Computed values

r2SCAN gives monoclinic Ga3In4As6Sb (space group Cm) a unit-cell edge length a of 7.337 Å, a cell length b of 4.236 Å and a c-axis length of 24.40 Å.
HSE06 gives the neutral point defect V(Ba) in hexagonal IrBa (space group P63/mmc) (calculated in a cell of 32 atoms) (remark: doubtful) a near-Fermi-level density of states (DOS, window half-width ≈ 0.4 eV) of 0.481 states/eV per atom.
PBEsol gives tetragonal Zn2BeMgO4 (space group I-42m) an atomic volume of 10 Å³ per atom.
SCAN+rVV10 gives the (100) monoclinic GaAg2Y8 surface (space group C2/m) (8.4 Å thick) a near-Fermi-level density of states (DOS, window half-width ≈ 0.2 eV) of 1.131 states/eV per atom.
r2SCAN+D3(BJ) gives a 2D sheet of rhombohedral Sb3Se4 (space group R-3m) (1 ML) an average nearest-neighbor distance ⟨d_NN⟩ of 2.829 Å, a z_max − z_min of the atomic positions of 9.876 Å and a unit-cell edge length a of 4.168 Å.
HSE06 gives the (010) monoclinic AlIn2As2Sb surface (space group Cm) (10.8 Å thick) an E_vac − E_VBM of 5.2 eV.
PBEsol gives the point defect Co(Pt) (site 4 of 4) in tetragonal AuPt9V2 (space group P4/mmm) (1 out of 18) (remark: doubtful) a total magnetization of the cell of 1.624 μB.
PBEsol predicts that rhombohedral Y2Se3 (space group R-3c) has a C33 of 85.59 GPa, a C44 of 25.69 GPa, a Poisson's ratio from the Hill-averaged bulk and shear moduli of 0.359, a longitudinal sound velocity v_l (polycrystalline) of 4.299 km s⁻¹, a S-wave velocity of the polycrystalline material of 2.018 km s⁻¹ and a Debye temperature from elastic constants of 222.8 K.
HSE06 gives tetragonal PbBaCl4 (space group P4/mmm) a computed largest gap near E_F of 4.274 eV and a computed ε(lowest unoccupied) − ε(highest occupied) of 4.274 eV.
HSEsol gives the (100) tetragonal AlIn4P5 surface (space group I-4m2) (8.2 Å thick) a computed smallest direct gap of 2.086 eV. Experiment gives Al0.2In0.8P (P63mc) a band gap of 1.8 eV (nanostructure, 300 K, broad cathodoluminescence peak assigned to the shell).
PBEsol predicts that monoclinic Ga2MnTiY2B (space group Cm) has an atomic volume of 18 Å³ per atom.
r2SCAN predicts that the neutral point defect V(Pd) (12-fold site) in tetragonal Pd5ScSi (space group P4/mmm) (calculated in a cell of 28 atoms) has an average nearest-neighbor outward relaxation at the defect site of -0.018 Å and a largest displacement of a host atom of 0.041 Å.
N12-SX gives monoclinic SnIrSe (space group P21/c) a computed smallest direct gap of 1.515 eV.
LDA gives the point defect Zr(Ti) in calcite-type TiBO3 (space group R-3c) (1 out of 8) a near-Fermi-level density of states (DOS, window half-width ≈ 0.4 eV) of 0.548 states/eV per atom, a spin polarization near the Fermi level of 90.09 %, a total magnetization of the cell of 8.022 μB and a largest on-site spin moment of 1.071 μB.
PBEsol predicts that the neutral point defect Sn(Rh) (9-fold site) in hexagonal SnRhHf (space group P-62c) (pure-element reservoirs, 36-atom supercell) has a ΔE_f of 4.2 eV.
PBEsol predicts that the point defect Ca(Y) in beta-Y2Si2O7 (space group C2/m) (1 out of 6) has a total magnetization of the cell of 0.957 μB and a largest on-site spin moment of 0.162 μB.